Computed values

Within PBEsol, Ca2MgAsSb in Cmc21 (at 6 GPa) (remark: doubtful) is found to have a static permittivity of 16.7. CaRu2O6 in P-31m was studied in PBEsol, where its bulk modulus equals 105 GPa. Ba2SrV2O8 in R-3m was studied in HSE06, where its volume equals 15.4 Å³ per atom. Within HSE06, InGaAlVAs4 in Pm (+2.4% uniaxial strain along [100]) is found to have a largest spin moment on one atom of 1.989 μB, an energy relative to the unstrained cell of 3.721 meV/atom and a uniaxial stress, positive in tension of 2.050 GPa. Measurements on unstrained TiPdGe (P-62m) find a = 6.603, c = 3.7 Å (X-ray diffraction). TiPdGe in P-62m (+1.2% biaxial strain in the (0001) plane) was studied in r²SCAN, where its lattice constant a equals 6.672 Å, its lattice constant c equals 3.657 Å, its density equals 8.018 g/cm³, its mean distance to the nearest neighbour equals 2.576 Å, its shortest distance from Ge to its first shell of neighbours equals 2.496 Å and its longest distance from Ge to its first shell of neighbours equals 2.732 Å. YOs2GeAs in I4mm was studied in MACE-MPA-0 (machine-learned potential), where its bulk modulus equals 143 GPa. Ca2Mg2Se3S in Amm2 was studied in LDA, where its volume equals 23.3 Å³ per atom. Within r2SCAN+SOC, AuAgIn2O4 in P-6m2 (at 4 GPa) is found to have a volume of 14.3 Å³ per atom. Within HISS, Zr3Cu2NiGa3 in P-62m is found to have a calculated band gap of 0.00 eV. AgCuF6 in R-3 was studied in HISS (remark: without LO-TO splitting), where its top optical phonon equals 612 cm⁻¹. CaLiAs in I4/mmm was studied in r²SCAN, where its volume equals 21.9 Å³ per atom. In experiments on HfCl4 (P2/c), the volume is 27.35 Å³/atom (diffraction). Within r2SCAN+SOC, HfCl4 in I41/amd is found to have a volume of 22.6 Å³ per atom. Within r²SCAN, GeO in P213 is found to have a calculated band gap of 3.03 eV. Within PBEsol, ZrCuGa5 in P4/mmm is found to have a resistivity at 300 K of 32.2 μΩ cm. α-MgSO4 was studied in LDA, where its calculated smallest direct gap equals 5.974 eV. NaSe in Cmce was studied in PBEsol (remark: without LO-TO splitting), where its top optical phonon equals 230 cm⁻¹. Within HSE06, Rb6Au2IBr3 in C2 is found to have a calculated band gap of 3.83 eV. Within PBEsol, CaSnO3 in R3c is found to have an energy of formation of -2.32 eV per atom. Ti3WRu2 in P4/mmm was studied in HSE06, where its volume equals 14.8 Å³ per atom. Within r²SCAN, Pd2NiSn in Fm-3m (on the lattice of Pd2AgSn) is found to have a net moment of 0.13 μB per atom. Within HSE06, AuCuGaAl in Cmme is found to have a density of states within about 0.2 eV of the Fermi level of 0.233 states/eV per atom. Within HSE06, CaCu3Ge in P4mm is found to have an energy of formation of -0.21 eV per atom. Within PBEsol+SOC, TaIrCo4 in F-43m is found to have a density of states within about 0.2 eV of the Fermi level of 1.565 states/eV per atom, a largest spin moment on one atom of 1.353 μB and a largest orbital moment on one atom, in size of 0.094 μB. Measurements on BaPbO3 (C2/m) find a volume of 15.47 Å³/atom (diffraction). cubic perovskite BaPbO3 was studied in r²SCAN, where its volume equals 15.8 Å³ per atom. Within HSE06, Rb2AsCl5 in I4mm (on the lattice of Rb2AsBr5) is found to have a calculated smallest direct gap of 4.411 eV. ZrTa2SiC2 in P63mc was studied in PBEsol (remark: without LO-TO splitting), where its top optical phonon equals 653 cm⁻¹. Measurements on SrZrSi2O7 (P21/c) find a volume of 13.28 Å³/atom (295 K, diffraction). Within r²SCAN, SrZrSi2O7 in C2 is found to have a volume of 12.9 Å³ per atom. Within HSE06, Fr2KYI6 in Fm-3m is found to have a calculated smallest direct gap of 4.358 eV. Within HISS, Hf2WIn in P4/mmm is found to have a lowest optical phonon at the zone centre (negative if imaginary) of 92.02 cm⁻¹. BiSb3O6 in Pc was studied in r²SCAN, where its mean electron mass equals 0.55 electron masses. SrBa3S4 in P4/mmm was studied in PBEsol, where its long-wavelength refractive index (mean over directions) equals 2.230 and its birefringence (extraordinary less ordinary index) equals -0.001. Within PET-OMat-S+D3(BJ) (machine-learned potential), SnGeO4 in Cmmm (+3% biaxial strain in the (001) plane) is found to have a volume of 11.4 Å³ per atom.